* monoclinic Ba2CaO6 [C2/c], element: O: r2SCAN, initial state alone mean initial-state estimate of the O 1s binding energy 528.71 eV, range of the initial-state estimates of O 1s over the sites 0.56 eV
* rhombohedral ZnDyAsO [R-3m]: r²SCAN electronic permittivity by r2SCAN 8.27
* GaSb-I: HSE06 calculated least direct gap 0.77 eV, calculated band gap with spin-orbit coupling 0.53 eV [experiment: band gap 0.67 eV (direct), band gap 0.7 eV (zincblende, 300 K)]
* monoclinic Au2CuTi3 [P21/m]: r²SCAN bulk modulus 143 GPa
* monoclinic BiNa2KO4 [P2/c]: r2SCAN+rVV10 formation energy -1.5 eV per atom
* orthorhombic Ni2MgO4 [Pmma]: r2SCAN+U shear modulus 92 GPa, Young's modulus 230 GPa
* monoclinic Ni5Ge3(001) surface [C2/c], no spin: r²SCAN surface energy 1.5 J/m²
* Pb5O8 [C2/m]: HSE06 formation energy -0.8 eV per atom
* tetragonal CoSi4 [I4/mmm]: r²SCAN bulk modulus 155 GPa
* rhombohedral TaSe [R-3m]: r2SCAN+rVV10 formation energy -0.7 eV per atom
* monoclinic NiS2O7 [P21/c]: r2SCAN+U shear modulus 25 GPa, Young's modulus 55 GPa
* Hf2CuBeAl2 [C2/m]: r²SCAN spin polarisation of the current, negative for the minority spin -23 %, lowest plasma frequency of any direction 4.05 eV, highest plasma frequency of any direction 4.28 eV, resistivity times mean free path 12.8 10⁻¹⁶ Ω m², resistivity times mean free path, along the best axis 12.4 10⁻¹⁶ Ω m², resistivity times mean free path, along the worst axis 13.5 10⁻¹⁶ Ω m²
* monoclinic TiLi2K2O4 [P21/c]: r²SCAN net magnetic moment 0.0 μB per atom
* orthorhombic MgCu2SiSe3S [Pmn21]: r2SCAN+rVV10 net magnetic moment 0.0 μB per atom
* BiTe [R-3m], (0001) surface: r²SCAN work function 5.3 eV
* ZnSiN2 [P3m1]: HSE06 calculated band gap 2.0 eV